Calculated properties

PBE run on Pb2ZrTiO6 in P4mm, -4.5% biaxial strain in the (001) plane, other dimensions held finished: theoretical smallest direct gap = 2.465 eV
LDA run on Ga2AlN3 in #156 finished: theoretical smallest direct gap = 2.570 eV; vs experimental value: Ga2AlN3 (alloy, P63mc): band gap = 4.09 eV (film, photoluminescence peak)
PBE run on SnSrHf2O6 in #123 finished: theoretical smallest direct gap = 3.009 eV
vdW-DF-cx run on tetragonal BaTiO3 in P4mm, +1% uniaxial strain along [001] finished: theoretical smallest direct gap = 2.247 eV; vs experimental value: unstrained BaTiO3 (tetragonal, P4mm): smallest direct gap = 3.13 eV (single crystal, 298 K, from k^2 extrapolation, optical absorption edge)
HSE06 run on Pb2SnZrO6 in #123 finished: theoretical smallest direct gap = 3.620 eV
r2SCAN run on SnSiO4 in #166, at 4 GPa finished: theoretical smallest direct gap = 3.868 eV
LDA run on WMoSeTe3 in #156, +2.4% biaxial strain in the (0001) plane finished: theoretical smallest direct gap = 0.484 eV
WC+SOC run on NaLiBr2 in #123, on the lattice of NaLiCl2 finished: theoretical smallest direct gap = 4.876 eV
HSE06 run on Sc2H3P3O9 in P63/m, +0.75% biaxial strain in the (0001) plane finished: theoretical smallest direct gap = 6.682 eV
GLLB-SC run on ScGe2SbS5 in #156 finished: theoretical smallest direct gap = 1.327 eV
HSE06 run on HfZr3O8 in #115 finished: theoretical smallest direct gap = 5.819 eV
PBE0 run on InGa2P3 in #156 finished: theoretical smallest direct gap = 2.351 eV
HSE06 run on YAlO3 in R32, at 6 GPa finished: theoretical smallest direct gap = 6.107 eV
PBE0@PBE run on defect chalcopyrite CdAl2Se4 in I-4, +2.4% biaxial strain in the (001) plane, other dimensions held finished: theoretical smallest direct gap = 3.559 eV; vs experimental value: unstrained CdAl2Se4 (I-4): band gap = 3.08 eV (13 K, optical energy gap)
rev-vdW-DF2 run on PbCl2 in P63mc finished: theoretical smallest direct gap = 3.020 eV; vs experimental value: PbCl2 (orthorhombic, Pnma): band gap = 4.88 eV (298 K)
HSE06 run on wurtzite MgSe in #186 finished: theoretical smallest direct gap = 3.651 eV; vs experimental value: MgSe (zinc blende, F-43m): band gap = 4.05 eV (300 K)
WC run on SrTiO3 in #38, +2% biaxial strain in the (010) plane finished: theoretical smallest direct gap = 2.575 eV; vs experimental value: unstrained SrTiO3 (perovskite, Pm-3m): smallest direct gap = 3.75 eV (ellipsometry)
LDA run on SnO, 2D sheet, +2.25% uniaxial strain in its plane, at right angles to a shortest lattice vector, other dimensions held finished: theoretical smallest direct gap = 2.679 eV
HSE06@PBE run on Sr2PdO3 in #71, +1% uniaxial strain along [001] finished: theoretical smallest direct gap = 2.331 eV
HSE06@PBE run on Mg2CdZn5O8 in #8, +1% biaxial strain in the (001) plane finished: theoretical smallest direct gap = 2.489 eV
HSE06@PBE run on Nb2O5 in Pbam finished: theoretical smallest direct gap = 4.476 eV; vs experimental value: Nb2O5 (orthorhombic, Pbam): band gap = 3.5 eV
HSE06@PBE run on Sr2SnZrO6 in #25 finished: theoretical smallest direct gap = 4.762 eV
r²SCAN+rVV10 run on scheelite-type NaLaW2O8 in #82 finished: theoretical smallest direct gap = 4.526 eV; vs experimental value: NaLaW2O8 (I41/a): optical gap = 4.07 eV (powder, UV absorption spectroscopy)
HSEsol run on SnGeO4 in #113 finished: theoretical smallest direct gap = 2.813 eV